crystal & symmetry & case & experiment & theory & remark & result \\
\hline
TiHf$_3$S$_8$ & P2/m, No. 10 & sheet, 1 layer thick & - & HSE & - & E$_{vac}$ − E$_{CBM}$ 5.15 eV \\
Al$_2$PSb & P-4m2, No. 115 & substitutional silicon impurity at the antimony site ($\mathrm{Si_{Sb}}$), 1 out of 8 & - & GGA-PBEsol & - & lattice constant a 4.056 angstrom; c-axis length 5.874 angstrom; average of the 4 shortest interatomic distances from the doping site 2.421 angstrom; change in cell volume per atom -1.635 % \\
PdNiCo$_{10}$Fe$_2$Mn$_2$ & I4/mmm, No. 139 & - & - & PET-OMat-S (machine-learned potential) & - & ΔE$_f$ 0.04 eV per atom \\
Ga$_3$PAs$_2$(100) surface & Imm2, No. 44 & 7.9 Å slab & - & HSE03 & - & IP 5.39 eV \\
In$_2$SeS & R3m, No. 160 & - & - & PBE0@PBE & - & calculated width of the largest electronic gap close to E$_F$ 1.780 eV; calculated energy of the lowest unoccupied state relative to the highest occupied state 1.780 eV \\
Zn$_2$Li$_2$PAs & R3m, No. 160 & substitutional carbon impurity at the phosphorus site ($\mathrm{C_{P}}$), +1.2% (0001) biaxial strain ({111} of the parent cubic lattice), 1 out of 4 replaced & - & GGA-PBE & - & calculated width of the largest electronic gap close to E$_F$ 0.488 eV; calculated energy of the lowest unoccupied state relative to the highest occupied state 0.000 eV \\
Hf$_3$S$_4$Se$_2$ & Cm, No. 8 & sheet, number of layers: 2 & - & r²SCAN & - & directionally averaged hole effective mass (harmonic mean) 0.238 m₀ \\
lonsdaleite (C) & - & (0001) surface plane, H-terminated 18.7 Å slab & - & GGA-PBEsol & - & z$_{max}$ − z$_{min}$ of the non-H nuclei in the slab 17.14 angstrom; minimum interatomic distance excluding H atoms 1.526 angstrom \\
NiFe$_4$ & C2/m, No. 12 & - & - & revPBE & - & electronic DOS in a window of about ±0.2 eV centered on the Fermi energy 0.931 states/eV per atom; spin polarization near the Fermi level -30.67 %; largest on-site spin moment 2.459 μB \\
BiSb3Se3Te3 & Cm & As substituting for Se (site 2 of 3), 1 in 9 & - & PBEsol+D3 & doubtful: it includes the strain energy of another functional's geometry & substitution energy 0.84 eV \\
Si$_5$CGe$_4$ & I-4m2, No. 119 & substitutional gallium impurity at the silicon site ($\mathrm{Ga_{Si}}$) (site 3 of 3), 20% Ga doping & - & GGA-PBEsol & doubtful & electronic DOS in a window of about ±0.4 eV centered on the Fermi energy 0.183 states/eV per atom \\
zinc-blende BP & F-43m & - & formation enthalpy = -115.5 kJ/mol (298 K, fluorine combustion calorimetry) & vdW-DF-C09 & doubtful: it includes the strain energy of another functional's geometry & ΔE$_f$ -0.45 eV per atom \\
BN(110) surface & F-43m, No. 216 & 3.8 Å slab & BN (cubic, F-43m): electron affinity = -0.3 eV & MS2 & - & E$_{vac}$ − E$_{CBM}$ 5.49 eV \\
Na3Ta2NbO9 & P-3m1 & - & - & LDA & doubtful: it includes the strain energy of another functional's geometry & alloy formation enthalpy from the Pm-3m parent compounds NaTaO$_3$ and NaNbO$_3$ 0.257 meV/atom \\
Cd2Hg6SeSTe6 & R3m & - & - & PET-MAD-S 1.6 (machine-learned potential) & - & ΔE$_f$ -0.31 eV per atom \\
R8 Ge(11-20) surface & - & H-terminated 12.5 Å slab & - & GGA-PBE & - & E$_{vac}$ − E$_{CBM}$ 4.10 eV \\
PbSiC2 & P3m1 & (11-20) surface, 3.4 Å film & - & LDA & - & E$_{vac}$ − E$_{CBM}$ 4.48 eV \\
MgTe(110) surface & F-43m, No. 216 & 11.5 Å slab & - & PET-OMAD-S+D3(BJ) (machine-learned potential) & - & surface energy σ 0.55 J m-2 \\
MoWSe$_4$ & Pmmn, No. 59 & sheet, number of layers: 2 & - & LDA & - & IP 5.43 eV \\
NiIrTi$_2$Si$_2$(100) surface & Pmn2$_1$, No. 31 & 5.6 Å slab & - & GGA-PBEsol & - & surface energy σ 2.75 J m-2 \\
α-Zr & P6$_3$/mmc, No. 194 & - & - & revPBE & - & electronic DOS in a window of about ±0.2 eV centered on the Fermi energy 1.028 states/eV per atom; mean Fermi velocity ⟨v$_F$⟩ 3.241 10⁵ m/s \\
α-SnO & P4/nmm & sheet, 1 layer & - & r²SCAN & doubtful: it includes the strain energy of another functional's geometry & ΔE$_f$ -1.31 eV per atom \\
GaAlAg$_2$Te$_4$ & I-4, No. 82 & - & - & SCAN & - & calculated E$_{gap}$ 0.95 eV \\
orthorhombic tridymite (SiO$_2$) & C222$_1$, No. 20 & - & a = 5.034, b = 8.755, c = 8.212 Å (diffraction, on the paper's own axes), density = 2.26 g/cm³ (α-tridymite) & GGA-PBE & - & lattice constant a 5.044 angstrom; b 8.923 angstrom; c-axis length 8.378 angstrom; density 2.117 g/cm^3; average nearest-neighbor distance 1.620 angstrom; smallest interatomic separation 1.616 angstrom \\
CuAl2-type RhZr$_2$ & - & neutral rhodium vacancy defect ($\mathrm{v_{Rh}}$), 24 atoms per supercell & - & LDA & - & electronic DOS in a window of about ±0.4 eV centered on the Fermi energy 1.325 states/eV per atom \\
wolframite-type ScTaO4 & P2/c & - & - & PBEsol0 & - & calculated E$_{gap}$ 6.46 eV \\
W4S7Te & P3m1 & Ta substituting for W (site 4 of 4), 1 in 12 & - & PBE+D3(BJ) & doubtful & net magnetic moment of the simulation cell (spin only) 0.132 μB; largest on-site spin moment 0.027 μB \\
SnTiS$_4$ & Cm, No. 8 & sheet, number of layers: 2 & - & r2SCAN+rVV10 & doubtful & E$_{vac}$ − E$_{CBM}$ 6.41 eV \\
Hf$_4$CN$_3$ & Cmmm, No. 65 & neutral nitrogen vacancy defect ($\mathrm{v_{N}}$) (site 1 of 2), pure-element reservoirs, 32-atom supercell & - & r²SCAN & - & defect formation energy 3.48 eV \\
SiC(11-20) surface & P3m1, No. 156 & 7.7 Å slab & SiC (phase not stated): mean surface energy = 2.8 J/m² (ceramic) & optB88-vdW & doubtful: it includes the strain energy of another functional's geometry & surface energy σ 2.93 J m-2 \\
InAlO3 & P63/mmc & - & - & GGA-PBE & - & calculated E$_{gap}$ 2.38 eV \\
Mn2NiO3 & P-3m1 & neutral Mn-on-Ni antisite, 48-atom cell & - & r2SCAN+rVV10 & - & net magnetic moment of the simulation cell (spin only) 3 μB; largest on-site spin moment 4.144 μB \\